SiO2 [P6_322], biaxially strained by +2.4% in the (0001) plane / Tersoff (force field) / volume 17 Å³ per atom; vs lab value: unstrained SiO2 (P3221): volume = 12.56 Å³/atom (diffraction)
VNbAs2Cl2 [P2/m], +2% biaxial strain in the (010) plane / GGA-PBEsol / volume 20 Å³ per atom
MgSiSe3 [Cm], under an applied pressure of 1.5 GPa / rVV10 / volume 24 Å³ per atom
Y2O3 [R-3c], biaxially strained by +0.75% in the (0001) plane / GGA-PBEsol / volume 14 Å³ per atom; vs lab value: unstrained Y2O3 (Ia-3): volume = 14.87 Å³/atom (diffraction)
rorisite (CaFCl) / PET-MAD-S 1.6 (machine-learned potential) / volume 17 Å³ per atom; vs lab value: volume = 17.23 Å³/atom (diffraction)
In5P4As [I-4m2] / PBE+D4 / volume 26 Å³ per atom
Cr3Se4 [C2/m] / GGA-PBEsol / volume 19 Å³ per atom
InIO3 [P63] / GGA-PBE (remark: doubtful) / volume 16 Å³ per atom
GaAlO3 [Cm] / PET-OMat-S+D3(BJ) (machine-learned potential) / volume 10 Å³ per atom
YLiH2F2 [R3m] / optB88-vdW / volume 13 Å³ per atom
GeBiSbTe4 [R3m] / rev-vdW-DF2 / volume 32 Å³ per atom
fcc Cu / GGA-PBE / volume 12 Å³ per atom; vs lab value: volume = 11.50 Å³/atom (diffraction)